Simulation summary

At the DFT (PBEsol) level, triclinic CuV2O6 (copper(II) metavanadate) (P-1, triclinic) (-2.4% biaxial strain in the (001) plane) shows a largest spin moment on one atom of 0.563 μB, an energy relative to the unstrained cell of 5.126 meV/atom and a mean in-plane stress, positive in tension of -2.497 GPa. In the lab, unstrained CuV2O6 (triclinic, P-1) shows an ordered moment of 0.72 μB (for Cu, 0 K, powder neutron diffraction with NMR extrapolation).